Task: estimate the BLYP result for rhombohedral bismuth iron oxide (remark: in the listed cell's axes, as a mean over any domains of the calculated Cc structure; from a calculation that gave no moduli).
Answer: elastic stiffness coefficient c44 18.3 GPa and elastic stiffness coefficient c66 37.0 GPa
Experiment gives it a C44 of 40 GPa (by acoustic pump-probe spectroscopy, on a single crystal).

Q: What does r2SCAN meta-GGA give for chalcopyrite zinc germanium diphosphide?
A: The elastic stiffness coefficient c44 is 71.1 GPa and the elastic stiffness coefficient c66 is 69.9 GPa.

Q: What does r2SCAN meta-GGA give for brownmillerite Sr₂Co₂O₅ (Ima2)?
A: The elastic stiffness coefficient c44 is 47.9 GPa and the elastic stiffness coefficient c66 is 56.9 GPa.

Task: estimate the r2SCAN meta-GGA result for rutile ZnF2 (P42/mnm).
Answer: elastic stiffness coefficient c44 36.7 GPa and elastic stiffness coefficient c66 86.4 GPa
When it is measured, the C44 is 39.5 GPa and the C66 is 80.7 GPa.

Q: What does r2SCAN meta-GGA give for MnB₄ (manganese tetraboride) (P2₁/c)?
A: The elastic stiffness coefficient c44 is 255 GPa and the elastic stiffness coefficient c66 is 242 GPa.

Q: What does r2SCAN meta-GGA give for magnesium metasilicate ilmenite?
A: The elastic stiffness coefficient c44 is 111 GPa and the elastic stiffness coefficient c66 is 158 GPa.
In experiments on it, the C44 is 106 GPa (ilmenite, single crystal) and the C66 is 152 GPa (ilmenite, single crystal).

Q: What does PBE0 give for Au (Fm-3m)?
A: The elastic stiffness coefficient c44 is 35.1 GPa and the elastic stiffness coefficient c66 is 35.1 GPa.
Measurements on it find a C44 of 42 GPa (fcc, 298 K).

Task: estimate the r2SCAN meta-GGA result for L12 ZrRh₃ (Pm3̄m).
Answer: elastic stiffness coefficient c44 150 GPa and elastic stiffness coefficient c66 150 GPa

Q: What does r2SCAN meta-GGA give for B2 MgAg?
A: The elastic stiffness coefficient c44 is 53.9 GPa and the elastic stiffness coefficient c66 is 53.9 GPa.
Measurements on it find a C44 of 47.55 GPa (single crystal, 300 K, ultrasonic pulse-echo).

Task: estimate the r2SCAN meta-GGA result for LiAlSi2O6 (C2/c).
Answer: elastic stiffness coefficient c44 105 GPa and elastic stiffness coefficient c66 85.4 GPa

Task: estimate the r2SCAN meta-GGA result for ceria (ceric oxide) (Fm3̄m).
Answer: elastic stiffness coefficient c44 54.9 GPa and elastic stiffness coefficient c66 54.9 GPa
Experiment gives it a C44 of 60 GPa (Brillouin scattering).

Task: estimate the r2SCAN meta-GGA result for rutile NiF2 (P42/mnm).
Answer: elastic stiffness coefficient c44 44.3 GPa and elastic stiffness coefficient c66 106 GPa
Experimentally, it has a C44 of 46.5 GPa (300 K, ultrasonic pulse superposition) and a C66 of 99.4 GPa (300 K, ultrasonic pulse superposition).

Q: What does r2SCAN meta-GGA give for rock-salt PbSe (Fm-3m)?
A: The elastic stiffness coefficient c44 is 18.2 GPa and the elastic stiffness coefficient c66 is 18.2 GPa.
In the lab, it shows a C44 of 16 GPa (cubic).

Task: estimate the r2SCAN meta-GGA result for bixbyite diindium trioxide.
Answer: elastic stiffness coefficient c44 65.1 GPa and elastic stiffness coefficient c66 65.1 GPa

Q: What does r2SCAN meta-GGA give for PbFeO(BO₃) (Pnma)?
A: The elastic stiffness coefficient c44 is 69.7 GPa and the elastic stiffness coefficient c66 is 44.7 GPa.

Task: estimate the r2SCAN meta-GGA result for pyrite-type NiS2 (Pa-3).
Answer: elastic stiffness coefficient c44 69.5 GPa and elastic stiffness coefficient c66 69.5 GPa